{"formula": "LiRuIn2", "sg": "No. 225", "xc": "r²SCAN", "remark": "without LO-TO splitting", "highest-frequency Γ mode without LO–TO splitting [1/cm]": 340}
{"formula": "double perovskite Nd2CoMnO6", "xc": "r2SCAN+U", "remark": "without LO-TO splitting", "highest-frequency Γ mode without LO–TO splitting [1/cm]": 624}
{"formula": "Cu2CdSnTe2S2", "sg": "No. 42", "xc": "r2SCAN+rVV10", "remark": "without LO-TO splitting", "highest-frequency Γ mode without LO–TO splitting [1/cm]": 299}
{"formula": "MgMnVS4", "sg": "No. 44", "xc": "r²SCAN", "remark": "without LO-TO splitting", "highest-frequency Γ mode without LO–TO splitting [1/cm]": 380}
{"formula": "Mg10Si3O14F4", "sg": "Pnnm", "xc": "r²SCAN", "remark": "without LO-TO splitting", "highest-frequency Γ mode without LO–TO splitting [1/cm]": 980}
{"formula": "Cs3NpO4(OH)2·3H2O", "sg": "C2/c", "xc": "r²SCAN", "remark": "without LO-TO splitting", "highest-frequency Γ mode without LO–TO splitting [1/cm]": 3713}
{"formula": "Ge2O3F2", "sg": "No. 2", "xc": "r²SCAN", "remark": "without LO-TO splitting", "highest-frequency Γ mode without LO–TO splitting [1/cm]": 897}
{"formula": "Ag2TiSiO5", "sg": "No. 129", "xc": "r²SCAN", "remark": "without LO-TO splitting", "highest-frequency Γ mode without LO–TO splitting [1/cm]": 962}
{"formula": "SrLa2ZrO6", "sg": "No. 146", "xc": "r²SCAN", "remark": "without LO-TO splitting", "highest-frequency Γ mode without LO–TO splitting [1/cm]": 622}
{"formula": "Nd2HgO4", "sg": "No. 12", "xc": "r²SCAN", "remark": "without LO-TO splitting", "highest-frequency Γ mode without LO–TO splitting [1/cm]": 661}
{"formula": "Y3Pd2Si3", "sg": "Cmcm", "xc": "r²SCAN", "remark": "without LO-TO splitting", "highest-frequency Γ mode without LO–TO splitting [1/cm]": 347}
{"formula": "NbPtGa", "sg": "No. 216", "xc": "r²SCAN", "remark": "without LO-TO splitting", "highest-frequency Γ mode without LO–TO splitting [1/cm]": 213}
{"formula": "MgW4O12", "sg": "No. 111", "xc": "r2SCAN+U", "remark": "has imaginary modes; without LO-TO splitting", "highest-frequency Γ mode without LO–TO splitting [1/cm]": 921}
{"formula": "alpha-Zn3P2", "sg": "P42/nmc", "experiment": "highest zone-centre phonon 362 cm⁻¹ (Raman scattering)", "xc": "r²SCAN", "remark": "without LO-TO splitting", "highest-frequency Γ mode without LO–TO splitting [1/cm]": 357}
{"formula": "ZrPdSi", "sg": "No. 62", "xc": "r²SCAN", "remark": "without LO-TO splitting", "highest-frequency Γ mode without LO–TO splitting [1/cm]": 360}
{"formula": "AuCrS4", "sg": "No. 10", "xc": "r²SCAN", "remark": "without LO-TO splitting", "highest-frequency Γ mode without LO–TO splitting [1/cm]": 458}
{"formula": "Ca3Si8P14", "sg": "No. 14", "xc": "r²SCAN", "remark": "without LO-TO splitting", "highest-frequency Γ mode without LO–TO splitting [1/cm]": 524}
{"formula": "ordered RuAs1.5P0.5", "sg": "No. 6", "xc": "r²SCAN", "remark": "without LO-TO splitting", "highest-frequency Γ mode without LO–TO splitting [1/cm]": 413}
{"formula": "CaHfSiO5", "sg": "No. 15", "xc": "r²SCAN", "remark": "has imaginary modes; without LO-TO splitting", "highest-frequency Γ mode without LO–TO splitting [1/cm]": 981}
{"formula": "Sr3InP3", "sg": "No. 62", "xc": "r2SCAN+rVV10", "remark": "without LO-TO splitting", "highest-frequency Γ mode without LO–TO splitting [1/cm]": 314}
{"formula": "tetragonal Rb2KInF6", "experiment": "Rb2KInF6 (Fm-3m): highest zone-centre phonon 507 cm⁻¹ (Raman scattering)", "xc": "r²SCAN", "remark": "has imaginary modes; without LO-TO splitting", "highest-frequency Γ mode without LO–TO splitting [1/cm]": 499}
{"formula": "CoGe2F6", "sg": "No. 15", "xc": "r2SCAN+U", "remark": "has imaginary modes; without LO-TO splitting", "highest-frequency Γ mode without LO–TO splitting [1/cm]": 517}
{"formula": "Sr2InTaO6", "sg": "No. 225", "xc": "r²SCAN", "remark": "has imaginary modes; without LO-TO splitting", "highest-frequency Γ mode without LO–TO splitting [1/cm]": 877}
{"formula": "BiZrGe2O8", "sg": "No. 119", "xc": "r²SCAN", "remark": "has imaginary modes; without LO-TO splitting", "highest-frequency Γ mode without LO–TO splitting [1/cm]": 860}